At the mBEEF level, C2 I1 K1 N2 [C2/m, no. 12] (-1% uniaxial strain along [010]) shows a theoretical energy band gap of 5.03 eV.
At the HSE06 level, Br2 I1 Rb1 [R-3m, no. 166] (+1.2% uniaxial strain along [0001]) shows a theoretical energy band gap of 3.03 eV.
At the r2SCAN+D3(BJ) level, LiPO2 [P21/m] shows a theoretical energy band gap of 3.87 eV.
According to r2SCAN+rVV10, Ba2 Bi1 O6 Ru1 [Fm-3m, no. 225] (remark: not the ground state) has a theoretical energy band gap of 0.67 eV.
At the rev-vdW-DF2 level, Cd1 F1 O2 Sb1 [P21/m, no. 11] (-2% uniaxial strain along [010]) shows a theoretical energy band gap of 2.14 eV.
According to HSE06+D3, B1 F15 O3 Te3 [P63/m, no. 176] (-1.5% biaxial strain in the (0001) plane) has a theoretical energy band gap of 6.50 eV.
At the r²SCAN level, Fe2Co5Ni5 [C2/m] (+0.5% biaxial strain in the (010) plane) shows a theoretical energy band gap of 0.00 eV.
According to evGW0@r2SCAN, Cd2 Hg1 Te5 Zn2 [I-4m2, no. 119] has a theoretical energy band gap of 1.59 eV.
According to B1WC, Ba4Ta2O9 [P63/m] (+2.4% uniaxial strain along [1-100]) has a theoretical energy band gap of 5.47 eV.
According to HSE06@PBE, Al2 Ba1 O6 Zr1 [R32, no. 155] (at 3 GPa) has a theoretical energy band gap of 5.00 eV.
At the HSE06 level, Ni2 Si2 Zr1 [I4/mmm, no. 139] (+2% biaxial strain in the (100) plane) shows a theoretical energy band gap of 0.00 eV.
At the HSE06 level, Hg3 Pb1 S1 Se3 [P3m1, no. 156] shows a theoretical energy band gap of 0.75 eV.
According to GW (G₀W₀@HSE06), C18H10Cl2O2S2 [P-1] has a theoretical energy band gap of 3.23 eV. Experimentally, it has an optical gap of 2.08 eV (295 K, optical spectroscopy).
At the PBEsol+DMFT level, epsilon carbide (Fe3C) (-0.75% biaxial strain in the (0001) plane) shows a theoretical energy band gap of 0.00 eV. As measured, unstrained Fe3C (Pnma) has a band gap of 0 eV (a metal, no gap).
According to r2SCAN+rVV10, Nb8 Te3 [R-3m, no. 166] has a theoretical energy band gap of 0.00 eV.
At the HSE06+D3(BJ) level, Mo1 Se4 Te2 W2 [P3m1, no. 156] shows a theoretical energy band gap of 1.19 eV.
According to PBEsol+SOC, Al5 Ru1 U1 [P4/mmm, no. 123] (remark: not the ground state) has a theoretical energy band gap of 0.00 eV.
According to HSE03, In2 Mg1 Se4 [Fd-3m, no. 227] has a theoretical energy band gap of 1.72 eV.
According to r2SCAN+rVV10, Br1 Ca4 I1 P2 [R-3m, no. 166] has a theoretical energy band gap of 1.87 eV.
According to LDA, C1 S2 [Pbcn, no. 60] has a theoretical energy band gap of 3.12 eV.
At the DD-r2SCANH level, N [Immm, no. 71] (at 6 GPa) shows a theoretical energy band gap of 12.01 eV. As measured, N2 (Pa-3) has an optical gap of 8.5 eV (film, 6 K, VUV absorption).
At the HSE06 level, TiTa2Se4 [C2/m] shows a theoretical energy band gap of 0.00 eV.
At the vdW-DF2 level, Cd1 Pb3 S1 Se3 [P4mm, no. 99] (-0.5% biaxial strain in the (001) plane) shows a theoretical energy band gap of 0.00 eV.
According to r²SCAN, Ni2 O4 Si1 [Fd-3m, no. 227] (-0.5% uniaxial strain along [111]) (remark: doubtful: two programs disagree under PBEsol) has a theoretical energy band gap of 2.31 eV.